Calculated properties

HSE06 gives rubidium hydrogen selenide in P2$_1$/m, no. 11 an energy of formation of -0.8 eV per atom. r²SCAN gives InKCl$_2$ in R$\bar{3}$m, no. 166 a volume of 39 Å³ per atom. HSE06 predicts that Ru$_3$CoY$_2$P$_4$ in C222, no. 21 (+2% (001) biaxial strain) (remark: without LO-TO splitting) has a top optical phonon of 423 cm⁻¹. r²SCAN gives Ba$_4$PBiO in I4mm, no. 107 (+1.5% shear deformation between [100] and [001]) a lowest optical phonon at the zone centre (negative if imaginary) of 31.68 cm⁻¹. AM05 predicts that Ru$_2$Mo$_3$Cr in R$\bar{3}$m, no. 166 (+2.4% (11$\bar{2}$0) biaxial strain) has a volume of 15 Å³ per atom. HSE06 predicts that CdZnI$_4$ in P222$_1$, no. 17 has a calculated smallest direct gap of 3.673 eV. r²SCAN predicts that CdSiBr$_6$ in R$\bar{3}$, no. 148 has a volume of 27 Å³ per atom. HSEsol predicts that Ga$_2$Ag$_4$ZrSc in P$\bar{6}$m2, no. 187 has a density of states within about 0.2 eV of the Fermi level of 0.232 states/eV per atom. GW (G₀W₀@HSE06) predicts that CaSbO$_2$Cl in P2$_1$/m, no. 11 (-2% (001) biaxial strain) has a calculated smallest direct gap of 5.899 eV. TM gives Sc2Si3 in Fdd2 (remark: doubtful: it includes the strain energy of another functional's geometry) an energy of formation of -0.8 eV per atom. HSE06 gives CaCsP in P4/nmm, no. 129 (under biaxial strain of +1% in the (001) plane, other dimensions fixed) a calculated smallest direct gap of 2.639 eV. r²SCAN gives Ge$_3$Sn$_6$C in R3m, no. 160 a lattice constant a of 4.248 Å, a lattice constant c of 52.79 Å, a density of 5.690 g/cm³, a mean distance to the nearest neighbour of 2.506 Å, a shortest distance from C to its first shell of neighbours of 2.186 Å and a longest distance from C to its first shell of neighbours of 2.186 Å. PBEsol gives Pd$_2$NbTi in P4/mmm, no. 123 an elastic constant C13 of 149.5 GPa, an elastic constant C33 of 321.9 GPa, an elastic constant C44 of 105.1 GPa and a Poisson's ratio (Hill average) of 0.336. HSE06 gives NbTiHfN$_3$ in I4mm, no. 107 a calculated band gap of 0.0 eV. PBEsol predicts that ZrHfCa$_2$P$_4$ in P2/m, no. 10 has a transverse speed of sound in a polycrystal of 3.438 km/s and an elastic Debye temperature of 415.7 K. HSE06 predicts that Sb4S5Te in C2/m has a volume of 35 Å³ per atom. Experiment gives unstrained AgGaS2 (I-42d) a band gap of 2.7 eV. HSE06 gives tetragonal silver gallium sulfide (uniaxial strain ε = +1.5% along [001]) a calculated smallest direct gap of 2.209 eV, an energy relative to the unstrained cell of 0.557 meV/atom and a uniaxial stress, positive in tension of 0.553 GPa. In experiments on CuGaSe2 (I-42d), the band gap is 1.7 eV (chalcopyrite). HISS predicts that chalcopyrite CuGaSe2 in I-42d has a calculated smallest direct gap of 1.966 eV. PET-MAD-S 1.6 (machine-learned potential) gives NaKO$_6$At$_2$ in R3, no. 146 a shear modulus (Hill average) of 18.67 GPa, a Young's modulus (Hill average) of 49.19 GPa, a highest zone-centre vibration of the computed cell of 647.7 cm⁻¹, an energy of mixing from KO3At and NaO3At in the R3c structure of 5.542 meV/atom, a Poisson's ratio (Hill average) of 0.317 and a longitudinal speed of sound in a polycrystal of 3.470 km/s. Experiment gives unstrained GaN (wurtzite, P63mc) a band gap of 3.5 eV. WC predicts that rocksalt gallium nitride (uniaxial strain ε = -1% along [001]) has a calculated band gap of 0.4 eV. PBEsol gives B$_5$N$_4$P in I$\bar{4}$, no. 82 a lowest optical phonon at the zone centre (negative if imaginary) of 496.3 cm⁻¹, a mean electronic relative permittivity of 5.840, a mean lattice thermal conductivity at 300 K of 212.3 W/(m K), a lattice thermal conductivity across the c axis at 300 K of 208.0 W/(m K), a lattice thermal conductivity along the c axis at 300 K of 220.9 W/(m K) and a mean lattice thermal conductivity at 300 K with a single isotope of each element of 245.0 W/(m K). r²SCAN gives Ni6Ge2Si in P-6 a calculated band gap of 0.0 eV. r²SCAN predicts that Sr$_4$Sb$_2$O in I4mm, no. 107 has a static permittivity of 25. HSE12 gives In$_6$Au$_2$AgNi$_3$ in R$\bar{3}$, no. 148 a density of states within about 0.4 eV of the Fermi level of 0.340 states/eV per atom. PET-OMAD-S (machine-learned potential) gives Be4Si3CN8 in C2 (-3.6% uniaxial strain along [001], other dimensions held) an energy relative to the unstrained cell of 17.87 meV/atom and a uniaxial stress, positive in tension of -20.35 GPa. PBEsol gives BiSrNa$_2$F in P4/mmm, no. 123 a bulk modulus of 34 GPa. r2SCAN+SOC predicts that Ir$_2$BaB$_2$ in Fddd, no. 70 has a density of states within about 0.2 eV of the Fermi level of 0.207 states/eV per atom. PBEsol predicts that Mg2Cd2Zn2SO5 in C2 has an energy of formation of -1.5 eV per atom. PBEsol predicts that normal spinel Mg2SnO4 in Fd-3m (remark: without LO-TO splitting) has a top optical phonon of 700 cm⁻¹. MACE-MPA-0+D3(BJ) (machine-learned potential) gives AlPOSe$_3$ in P1, no. 1 a volume of 23 Å³ per atom. HSE06 predicts that RuLiZn2 in Fm-3m has a Poisson's ratio (Hill average) of 0.338. SevenNet-0 (machine-learned potential) predicts that IrBaGe in P4/nmm, no. 129 has a lowest optical phonon at the zone centre (negative if imaginary) of -40.02 cm⁻¹.